DFT results

- YB (space group Cmcm, no. 63): HISS density of electronic states g(E) within roughly 0.2 eV on either side of the Fermi level 0.471 states/eV per atom, average electron speed at the Fermi level 5.067 10⁵ m/s
- Rb2I3BrF2 (space group I4mm): HSE computed energy band gap 2.01 eV
- NbAlRu (space group Pmma): SCAN+rVV10 E_f -0.37 eV atom⁻¹
- Ni₂CoCuIn₈ (space group P422, no. 89): vdW-DF2 E_f 0.14 eV atom⁻¹
- SnGa₄S₇ (space group Pc, no. 7): r²SCAN CBM effective mass 0.38 mₑ
- Ti2NbGe2 (space group P4/mbm): LDA (remark: doubtful: it includes the strain energy of another functional's geometry) E_f -0.69 eV atom⁻¹
- trirutile CuTa₂O₆, uniaxially strained by -4.5% along [110]: r²SCAN magnetic moment per atom 0.11 Bohr magnetons per atom
- CaBeAsH (space group P3m1): GGA-PBEsol elastic constant C13 27.28 GPa, elastic constant C33 98.93 GPa, elastic constant C44 54.43 GPa, polycrystalline Poisson's ratio ν (Hill average) 0.178, v_L (polycrystal) 6.214 km s⁻¹, aggregate shear-wave velocity V_S 3.889 km s⁻¹
- NbRu4Al (space group F-43m): PET-OMat-S (machine-learned potential) E_f 0.01 eV atom⁻¹
- CoPd (space group Pmma, no. 51), (001) biaxial strain, ε = -1.5%: GGA-PBEsol d_max from Co to its first coordination shell 2.727 Å, (001) out-of-plane strain 1.441 %
- Ga₅H₉ (space group I4mm, no. 107): rev-vdW-DF2 (remark: doubtful) hole effective mass m_h* harmonically averaged over directions 0.819 mₑ
- ZnS (space group P4₂/mnm, no. 136): r²SCAN elastic constant C11 75.07 GPa, elastic constant C12 76.30 GPa, elastic constant C13 56.04 GPa, elastic constant C33 143.3 GPa, elastic constant C44 28.15 GPa
- BaGe₃Te₄ (space group Pm, no. 6), (100) biaxial strain, ε = +0.75%: B3LYP computed lowest direct bandgap 1.443 eV
- SiC (space group P3m1, no. 156): Vashishta (force field) volume 10.3 A^3/atom; vs expt.: SiC (R3m): volume = 10.35 Å³/atom (diffraction)
- Sr₃Sb₂O₈ (space group R3̄m, no. 166): PBE0 computed lowest direct bandgap 5.236 eV
- Ba₂AgHg₄Sb₃ (space group P4̄m2, no. 115): BEEF-vdW (remark: doubtful: it includes the strain energy of another functional's geometry) E_f -0.26 eV atom⁻¹
- Ti₄MgSiC₂ (space group P6̄m2, no. 187): GGA-PBEsol (remark: without LO-TO splitting) highest optical phonon frequency at Γ 649 cm-1
- Co2PdSe4 (space group P1), Cm order: r²SCAN volume 17.3 A^3/atom
- Lu₅BiTe₄ (space group Immm, no. 71): PET-OMAD-S (machine-learned potential) (remark: doubtful: it relaxed to a cell whose proportions differ from the given one's by over 8%) volume 27.5 A^3/atom
- AlSnTe₃ (space group P3̄1m, no. 162): HSE06+D3(BJ) computed lowest direct bandgap 1.307 eV
- NbTiCo10 (space group R-3): SevenNet-l3i5 (machine-learned potential) min. optical phonon freq. at Γ (imag. as negative) 62.98 cm-1
- akimotoite (MgSiO₃), uniaxially strained by -1.5% along [11̄00]: AK13 (remark: doubtful) hole effective mass m_h* harmonically averaged over directions 2.788 mₑ
- CsCl-type CoSi (space group Pm-3m), +1.6% uniaxial strain along [001]: rSCAN average electron speed at the Fermi level 2.747 10⁵ m/s, degree of spin polarisation around E_F -61.54 %, largest local magnetic moment (spin contribution) 0.923 Bohr magnetons
- TaMo2N3 (space group R32): PET-MAD-S 1.6 (machine-learned potential) E_f -0.73 eV atom⁻¹
- Mg3CdTi4N8 (space group P1): r²SCAN CBM effective mass 1.23 mₑ
- RuRhPtAl (space group F4̄3m, no. 216), lattice parameters set to RuCoPtAl values: WC density of electronic states g(E) within roughly 0.2 eV on either side of the Fermi level 1.331 states/eV per atom, average electron speed at the Fermi level 2.314 10⁵ m/s
- ErSBr (space group Pmmn, no. 59): rVV10 magnetic moment per atom 1.00 Bohr magnetons per atom
- MgCdZn₂TeSe₃ (space group Pm, no. 6): r²SCAN E_f -0.84 eV atom⁻¹
- Co₃PtNi₂ (space group I4₁/amd, no. 141), +2.4% biaxial strain parallel to (001), zero out-of-plane strain: EAM (force field) energy difference ΔE with respect to the unstrained lattice 15.51 meV per atom, average in-plane stress (σ_xx + σ_yy)/2 (tensile > 0) 8.547 GPa
- HfRuIn₅ (space group P4/mmm, no. 123): r²SCAN mass density 9.426 g/cm^3, average nearest-neighbor distance 2.834 Å, lattice parameter a 4.536 Å, lattice parameter c 7.309 Å, average Ru-site bond length (8 nearest neighbors) 2.715 Å
- NaCaIrH₆ (space group P4/nmm, no. 129): r²SCAN computed energy band gap 3.76 eV
- Zr₄Se₂TeS₅ (space group Cm, no. 8): HSE computed energy band gap 0.93 eV